Computed values

| formula | symmetry | case | method | remark | calculated bandgap energy [eV] | measured |
|---|---|---|---|---|---|---|
| tetragonal titanium tin oxide TiSn2O4 | P4_2/mbc | - | HSE06 | - | 2.0 | optical gap 1.5 eV (roughly, the onset of the photovoltage, at an unstated temperature, by surface photovoltage spectroscopy, on a powder) |
| cubic tantalum gallium nitride Ta3Ga2N | P4_132 | - | PBEsol | - | 0.0 | - |
| tetragonal Ag8Cu8ReSe32Sn7Zn8 | I-4 | - | r2SCAN+rVV10 | - | 0.0 | - |
| orthorhombic yttrium copper germanide Y2Cu2Ge3 | Cmcm | - | r2SCAN+rVV10 | - | 0.0 | - |
| monoclinic calcium gallium nitride Ca3Ga2N4 | C2/c | - | G0W0 with spin-orbit coupling | - | 3.5 | - |
| orthorhombic zinc germanium nitride | - | - | DD-r2SCANH with spin-orbit coupling | - | 3.7 | band gap 3.3 eV (approximate value) |
| trigonal lanthanum scandium nickel silicide LaScNi2Si2 | P-3m1 | - | r²SCAN | - | 0.0 | - |
| monoclinic Zn(NO3)2·2H2O | P2_1/c | - | HSE06 | - | 5.5 | - |
| monoclinic CaCd7Cu16S32Si8 | Cm | - | HSE06 | - | 2.4 | - |
| orthorhombic lanthanum iridium antimonide LaIrSb | Pnma | - | r²SCAN | - | 0.0 | - |
| triclinic Cd2P2O7 (cadmium pyrophosphate) | P-1 | - | HSE06 | - | 4.8 | - |
| Ge2Sb2Se5 | P-3m1 | - | HSE06 | - | 0.5 | - |
| hexagonal F2Gd2OSe | P6_3/m | - | HSE06 | - | 3.8 | - |
| Ga2SbP | I-42d | - | r2SCANh | - | 1.7 | - |
| tetragonal Be7Cd8Ge16P32Sn | I-4 | - | r2SCANh | - | 0.0 | - |
| monoclinic strontium silver zirconium sulfide Sr2Ag2ZrS5 | C2/m | - | an optimally tuned hybrid with spin-orbit coupling | - | 1.6 | - |
| triclinic yttrium tungsten molybdenum oxide Y16WMo15O48 | P-1 | - | r2SCAN+U | - | 2.8 | - |
| rhombohedral calcium lead telluride CaPbTe2 | R-3m | - | HSE06 | - | 2.0 | - |
| tetragonal strontium vanadium oxide Sr2V5O9 | P4/mmm | no spin | r²SCAN | - | 0.0 | - |
| ScSeS | P-1 | - | HSE06 | - | 1.8 | - |
| smithsonite (zinc carbonate) | R-3c | - | HSEsol | - | 5.8 | - |
| Sr3Bi2Te2S4 | R-3m | - | HSE06 | - | 1.4 | - |
| orthorhombic rubidium lead oxide Rb2PbO3 | Cmc2_1 | - | HSE06+D3 | - | 2.9 | - |
| BaGdAgTe3 | Cmcm | - | HSE06 | - | 1.4 | - |
| monoclinic yttrium cobalt germanide Y3Co2Ge4 | C2/m | - | r²SCAN | - | 0.0 | - |
| FeSn(BO3)2 | R-3 | - | HSE06 | - | 3.1 | - |
| CuNi(CN)4 | Cmcm | - | HSE06 | - | 3.8 | band gap 2.7 eV (powder, diffuse reflectance edge) |
| orthorhombic GeNa2OS2 | Cmc2_1 | - | HSE06 | - | 3.7 | - |
| orthorhombic potassium palladium oxide K2PdO2 | Immm | - | HSE06 | - | 3.3 | - |
| orthorhombic F48Ge7RhSn8 | Fmmm | - | r2SCAN0 | - | 2.5 | - |
| rhombohedral thallium praseodymium telluride TlPrTe2 | R-3m | - | r2SCAN+rVV10 | 4f levels left out | 0.7 | - |
| orthorhombic AsPrTe | Pnma | - | HSE06 | 4f levels left out | 0.4 | - |